Computed values

Formula	Symmetry	System	Functional	Remark	Result	experiment
Al3PAsSb	Imm2	-	PET-OMat-S (machine-learned potential)	-	formation enthalpy -0.37 eV per atom	-
LaBiTi2O6	R32	-	MACE-MPA-0 (machine-learned potential)	-	average volume per atom 12.6 Å3/atom	-
ordered Ga0.5Al0.5As	P3m1	biaxial ε∥ = -2.4%, (0001) plane	PBEsol	-	strain perpendicular to the (0001) plane 1.162 %	-
ordered Si0.5Ge0.5	Pmm2	-	LDA	-	modulus of rigidity (Hill average) 61.69 GPa; E_VRH 149.2 GPa; VRH Poisson's ratio 0.209; estimated Vickers hardness (empirical correlation) 9.315 GPa; polycrystalline P-wave velocity 6.432 km s⁻¹	-
NiY2O4	I4/mmm	-	PBEsol	doubtful	formation enthalpy -2.67 eV per atom	-
Na2AgBi3S6	C2/m	+1% (001) biaxial strain, out-of-plane dimension fixed	LDA	-	theoretical Eg^dir 1.185 eV	-
VNb2GeSi5	I4mm	at a pressure of 3 GPa	PET-OMat-S (machine-learned potential)	-	average volume per atom 14.3 Å3/atom	-
RuCuAl12	Amm2	at a pressure of 10 GPa	LDA	-	density of states within about 0.4 eV of the Fermi energy 0.386 states/eV per atom	-
tetradymite-type Sb2SeTe2	-	+3% (0001) biaxial strain, out-of-plane dimension fixed	HSE06	doubtful: the step to a band edge, which was taken from another method's bands, may not hold here	theoretical band gap 0.00 eV	unstrained Sb2SeTe2 (R-3m): band gap 0.34 eV (296 K, optical transmission)
HfO2	P4_2/nmc	-	AM05	doubtful	reciprocal of the direction-averaged inverse hole effective mass 1.217 m_e	-
ordered Hf0.5Zr0.25Ti0.25O2	R3m	-	r²SCAN	-	a-axis lattice constant 3.555 angstrom; unit-cell edge length c 34.36 angstrom; crystallographic density Dx 8.267 g/cc; mean nearest-neighbor separation 2.131 angstrom; minimum first-shell distance around O 2.019 angstrom; distance from O to its farthest first-shell neighbor 2.494 angstrom	-
BaMnS3	P6_3/mmc	antiferromagnetic order between adjacent (0001) planes	PBE	-	a-axis lattice constant 6.732 angstrom; unit-cell edge length c 5.721 angstrom; crystallographic density Dx 4.267 g/cc; mean nearest-neighbor separation 2.547 angstrom	-
ordered ZnS0.5Se0.5	P3m1	uniaxial strain ε = -1.5% along [0001]	PET-OMat-S (machine-learned potential)	-	strain energy 1.711 meV atom⁻¹; uniaxial normal stress (compression negative) -1.630 GPa	-
Ag2PbGeTe4	Ama2	biaxial ε∥ = -2.4%, (001) plane	TPSS	-	reciprocal of the direction-averaged inverse hole effective mass 0.201 m_e; strain energy 4.300 meV atom⁻¹; average in-plane stress (tensile positive) -0.860 GPa	-
TaSnSe4	P-3m1	biaxial ε∥ = +1.5%, (0001) plane	PBE+D3(BJ)	-	density of states within about 0.2 eV of the Fermi energy 0.367 states/eV per atom; strain energy 4.511 meV atom⁻¹; average in-plane stress (tensile positive) 2.057 GPa	-
ordered In0.5Ga0.5O	P3m1	-	SevenNet-0 (machine-learned potential)	-	average volume per atom 17.7 Å3/atom	-